HSE06@PBE run on Ta2O5 (Cmmm) finished: calculated smallest direct gap = 4.562 eV [measured: Ta2O5 (Amm2): band gap = 4.0 eV (powder, diffuse reflectance)]
MACE-MPA-0 (machine-learned potential) run on GeSi3 (P3m1), neutral Ge interstitial, 36-atom cell, Ge-rich finished: defect formation enthalpy ΔHf = 3.24 eV
rev-vdW-DF2 run on TaWSSe3 (P3m1, no. 156), V_{Ta}^{0}, 24-site supercell finished: average outward breathing displacement of the defect's nearest neighbours = 0.042 Å, largest displacement magnitude among host-lattice atoms = 0.152 Å
DFT-PBEsol run on TiVO4(010) slab (Cmmm, no. 65), thickness t = 6.5 Å finished: N(E) within ~0.2 eV of EF = 0.245 states/eV per atom, spin polarization P close to the Fermi level = 97.40 %, largest atomic spin magnetic moment = 0.969 μ_B
DFT-HSE06 run on CdHgTe2(11-20) slab (R3m, no. 160), thickness t = 4.6 Å finished: valence band maximum below the vacuum level = 5.61 eV
DFT-r2SCAN run on orthorhombic CaCl2(001) slab (Pnnm, no. 58), thickness t = 10.3 Å finished: valence band maximum below the vacuum level = 7.08 eV
PW91 run on Fe2CoNiB4 (Pm, no. 6) finished: N(E) within ~0.4 eV of EF = 0.497 states/eV per atom, spin polarization P close to the Fermi level = -39.76 %, largest atomic spin magnetic moment = 0.658 μ_B
MACE-MPA-0 (machine-learned potential) run on In2GaAlO6 (R3) finished: formation enthalpy = -2.11 eV/atom
DFT-PBE run on GaAlO3 (Cm, no. 8) finished: unit cell dimension a = 12.19 Å, unit-cell parameter b = 3.011 Å, unit-cell edge length c = 5.793 Å
DFT-PBE run on Ge7Sn2Si (Imm2, no. 44) finished: N(E) within ~0.4 eV of EF = 0.064 states/eV per atom, excess enthalpy over a mechanical mixture of Cm Ge7Si3 and Cm Ge7Sn3 = 20.21 meV atom⁻¹
PET-MAD-S 1.6 (machine-learned potential) run on ThPt2 (Fd-3m), neutral Pt vacancy, 24-atom cell, Pt-rich finished: defect formation enthalpy ΔHf = 2.36 eV
DFT-PBE run on Mg2TiGeO6 (R3), neutral Mg-on-Ge antisite, 40-atom cell finished: cell spin magnetic moment = 1.999 μ_B, largest atomic spin magnetic moment = 0.218 μ_B